Compound; Symmetry; Functional; Result; expt.
Li2ThO3; C2/c; DFT-r2SCAN; atomic volume 14.2 Å3/atom; -
Th2Sb2AsS; P4mm; DFT-PBEsol; atomic volume 24.9 Å3/atom; -
YNi2Ge2; I4/mmm; r2SCAN+rVV10, from the optical spectrum; intraband plasma energy ħω_p 4.99 eV; -
K2H(NH2); Cm; HSE06+D3; total magnetic moment per atom 0.00 Bohr magnetons per atom; -
SrCa3SnS5; P1; DFT-r2SCAN; total magnetic moment per atom 0.00 Bohr magnetons per atom; -
Cs2PtTe; P-3m1; r2SCAN+rVV10; total magnetic moment per atom 0.00 Bohr magnetons per atom; -
ScRhPd2H2; C2; phonons alone in r2SCAN, at 300 K; r2SCAN electron mean free path at 300 K 12.6 nm; -
CuSb2; Pa-3; DFT-r2SCAN; heat of formation 0.10 eV/atom; -
CaMgB4; P6/mmm; DFT-r2SCAN; "α_sol (flat surface) 44 %; plasmonic quality factor −ε1/ε2 at 633 nm 0.64; power reflection coefficient at 633 nm 52 %; luminous transmittance in daylight (10 nm film) 60 %; reflectance difference between polarizations at 633 nm 6 points"; -
LiBeSb; P63mc; r2SCAN, of the electrons alone, at long wavelengths; "RI 3.423; Δn 0.126"; -
matlockite-type calcium hydride chloride; -; r2SCAN+rVV10; "density ρ 2.59 g/cc; cohesive energy Ec 3.76 eV/atom"; density = 2.45 g/cm³ (PbClF type, 298 K)
Na4Al3Ti3O12Cl; P-43n; DFT-r2SCAN; atomic volume 16.9 Å3/atom; -
Sb2Se3 (antimony selenide); P-3m1; DFT-HSE06; atomic volume 29.3 Å3/atom; Sb2Se3 (Pnma): volume = 27.09 Å³/atom (diffraction)
LiBa2LaPb2; P-4m2; DFT-PBE; "density ρ 6.07 g/cc; ΔE vs. competing phases -3 meV atom⁻¹; cohesive energy Ec 3.12 eV/atom; total DOS at the Fermi energy 0.03 per eV per atom"; -
KBi(CO3)2; R-3; DFT-r2SCAN; "density ρ 4.14 g/cc; ΔE vs. competing phases 5 meV atom⁻¹; cohesive energy Ec 5.13 eV/atom"; -
zinc silicate-I; -; r2SCAN+rVV10; heat of formation -2.29 eV/atom; formation enthalpy = -1636.5 kJ/mol (willemite, 298 K)
ThRhPd2; P4/mmm; DFT-PBEsol; electrical resistivity at 300 K 10.0 μΩ·cm; -
Ag2PbSiS4; Ama2; DFT-HSE06; calculated smallest direct band-gap energy Eg,dir 2.26 eV; -
ThSbSe; P4/nmm; DFT-r2SCAN; "density ρ 8.90 g/cc; ΔE vs. competing phases 35 meV atom⁻¹; cohesive energy Ec 5.12 eV/atom; total DOS at the Fermi energy 0.44 per eV per atom"; -
LiLuTi2O6; R3; DFT-HSE06; "calculated smallest direct band-gap energy Eg,dir 5.49 eV; density ρ 5.46 g/cc; ΔE vs. competing phases 17 meV atom⁻¹"; -
SrSn3Se4; R3m; r2SCAN+rVV10; calculated band gap 0.23 eV; -
LiCo2CrO4; Cmmm; r2SCAN+U; total magnetic moment per atom 0.38 Bohr magnetons per atom; -
Mg2ScTaO6; R-3; r2SCAN+rVV10; total magnetic moment per atom 0.00 Bohr magnetons per atom; -
Bi2Sn3Se6; C2/m; r2SCAN+rVV10; calculated band gap 0.08 eV; -